First-principles data

* C1 F1 N1 (#107), P = 4 GPa: optB88-vdW calculated energy gap 5.79 eV
* Cu5 Mn1 (#65): PBEsol+DMFT largest long-lived d-shell local moment in the paramagnetic state 3.530 μ_B, largest equal-time local magnetic moment of any d shell 3.660 μ_B
* Ag4SO5 (I4/m): PET-OMAD-S (machine-learned potential) volume per atom 11.6 A^3/atom
* Pb7 S6 Te1 (#166): PET-MAD-S 1.6 (machine-learned potential) formation enthalpy -0.67 eV atom⁻¹
* Zn4AlGaO7 (P63/mmc), +3% biaxial strain in the (0001) plane: DFT (PBEsol) volume per atom 11.4 A^3/atom
* TaNbWMo (P-43m): DFT (PBEsol) calculated energy gap 0.00 eV
* Cu3 Sb1 Se4 (#38): DFT (PBEsol) volume per atom 21.2 A^3/atom; vs experiment: Cu3 Sb1 Se4 (I-42m): volume = 22.59 Å³/atom (diffraction)
* In2 Ni1 Pd6 (#12): PET-OMat-S (machine-learned potential) volume per atom 15.9 A^3/atom
* La2 O6 Pd1 Zn1 (#148): DFT (PBEsol) volume per atom 12.2 A^3/atom
* Ba2FeNbO6 (P4/mmm), started as P4/mmm: DFT (r2SCAN) lattice parameter a 4.032 Å, unit-cell edge length c 8.266 Å, density 6.417 g/cm3, mean nearest-neighbour distance 2.149 Å, shortest distance between iron and a neighbouring atom 2.016 Å
* As2 Ba1 Ge1 O8 (#12), (001) biaxial strain, ε = -1.6%: hybrid DFT (HSE06) strong-absorption onset (α = 10 μm⁻¹) 6.532 eV, R at 589 nm 7.523 %, real part of the complex refractive index at 589 nm 1.756, imaginary part of the refractive index at 589 nm 0.000, real part of the complex refractive index at 193 nm 2.101, imaginary part of the refractive index at 193 nm 0.132
* O4 Sr2 Ta1 (#139): SCAN+rVV10 electronic DOS in a window of about ±0.2 eV centered on the Fermi energy 0.344 states/eV per atom
* Al2 Au3 La1 (#191): DFT (PBEsol) incompressibility 117 GPa
* Hf2 O8 V1 Zr1 (#111): PBEsol+SOC electronic DOS in a window of about ±0.4 eV centered on the Fermi energy 0.221 states/eV per atom, largest local spin magnetic moment μ_spin 0.934 μ_B, magnitude of the largest atomic orbital magnetic moment 0.027 μ_B
* Ag3 Au8 (#12), (001) biaxial strain, ε = -1.5%: DFT (PBEsol) volume per atom 16.8 A^3/atom
* VNi2Ga (P4/mmm): MACE-MPA-0 (machine-learned potential) formation enthalpy -0.27 eV atom⁻¹
* Fe1 Ru1 Sn1 Zr1 (#216): optPBE-vdW volume per atom 16.3 A^3/atom
* Fe3 Sn1 U2 (#194): MACE-MPA-0 (machine-learned potential) formation enthalpy -0.07 eV atom⁻¹
* CoIn2 (Fddd), +1.5% uniaxial strain along [001], other dimensions held: DFT (PBEsol) electronic DOS in a window of about ±0.4 eV centered on the Fermi energy 0.967 states/eV per atom, strain-induced change in total energy 2.308 meV atom⁻¹, uniaxial stress (+ tensile, − compressive) 2.706 GPa
* C8H8Br4 (#14), P = 0.5 GPa: DD-PBE0 calculated minimum direct band gap 5.689 eV
* CdGeSe (P3m1): rev-vdW-DF2 lowest optical-branch frequency at the BZ center (negative for an imaginary mode) 87.16 1/cm, R at 589 nm 69.09 %, real part of the complex refractive index at 589 nm 2.991, imaginary part of the refractive index at 589 nm 4.773, real part of the complex refractive index at 193 nm 0.828, imaginary part of the refractive index at 193 nm 1.807
* Ge1 Li2 Se4 Zn1 (#121): DFT (PBEsol) (remark: doubtful) hole eff. mass (directional harmonic avg.) 0.426 mₑ
* Br (bromine) (#64): HSE06+D3(BJ) calculated energy gap 2.24 eV
* Co1 Fe1 Mn8 Ti10 (#139): MACE-MPA-0 (machine-learned potential) elastic stiffness c44 55.81 GPa, Poisson's ratio (Voigt–Reuss–Hill average) 0.313, longitudinal wave speed c_L in a polycrystal 6.399 km/s, polycrystalline shear wave velocity 3.341 km/s, Debye temperature Θ_D from the average sound velocity 471.2 K
* Ba2 S4 Tc1 (#139): SevenNet-l3i5 (machine-learned potential) incompressibility 54 GPa
* Co4 Hf1 In4 Pd4 Zr3 (#215), same cell size and shape as HfZr3Co4Ni4In4: DFT (LDA) magnetic moment per atom 0.14 Bohr magnetons per atom
* BaAl2ZrO6 (R32): hybrid DFT (HSE06) density 5.836 g/cm3, mean nearest-neighbour distance 1.990 Å, lattice parameter a 5.332 Å, unit-cell edge length c 13.12 Å, ⟨d_NN⟩ (Zr site, 3-fold coordination) 2.056 Å
* C10H6O2 (#2): DSH calculated energy gap 5.27 eV
* InAl4As4Sb (I-4m2), +1.6% biaxial strain in the (001) plane: DFT (r2SCAN) volume per atom 25.6 A^3/atom
* S2 Sc3 Si1 (#71): r²SCAN+D3(BJ) calculated energy gap 0.00 eV
* CH4As2Te (#14): DFT (LDA) calculated minimum direct band gap 1.129 eV
* Ga1 Y3 Zn2 (#164), (0001) biaxial strain, ε = +1.6%: SevenNet-0 (machine-learned potential) strain-induced change in total energy 3.155 meV atom⁻¹, mean in-plane stress (negative in compression) 1.350 GPa